Computed values

When VIrCo (P63/mmc) is calculated with DFT (r2SCAN), the volume is 12.3 Å³ per atom. We ran PET-OMat-S (machine-learned potential) on cubic NbCo4Ag (F-43m, cubic) and found that its volume is 12.8 Å³ per atom. When rhombohedral ordered CdS0.5Se0.25Te0.25 (R3m, rhombohedral) is calculated with r2SCAN0+SOC, the volume is 28.2 Å³ per atom. We ran DFT (r2SCAN) on tetragonal AgHg2BSe4 (I-4, tetragonal) (under biaxial strain of +0.8% in the (001) plane) and found that its volume is 24.3 Å³ per atom. We ran hybrid DFT (HSE06) on tetragonal CaPtSn2Si (I4mm, tetragonal) and found that its volume is 22.5 Å³ per atom. When monoclinic Rb2ZrCl2I4 (C2/m, monoclinic) is calculated with PET-OMAD-S (machine-learned potential), the volume is 36.7 Å³ per atom. When HgCd2Se3 (Cc) is calculated with DFT-LDA, the volume is 28.1 Å³ per atom. We ran rev-vdW-DF2 on Ba4CaTe5 (I4/mmm) (+1.6% biaxial strain in the (110) plane) and found that its volume is 42.6 Å³ per atom. We ran hybrid DFT (HSE06) on B8 AlAs and found that its volume is 18.0 Å³ per atom. Experimentally, AlAs (F-43m) has a volume of 22.67 Å³/atom (diffraction). We ran PET-OMat-S (machine-learned potential) on monoclinic YCo3NiSn (P2/m, monoclinic) and found that its volume is 15.4 Å³ per atom. When CdHgS2 (Pmc21) is calculated with r2SCAN+D3(BJ)-ATM, the volume is 25.4 Å³ per atom. When Mg2SnSiO6 (R3) is calculated with DFT-LDA, the volume is 9.7 Å³ per atom.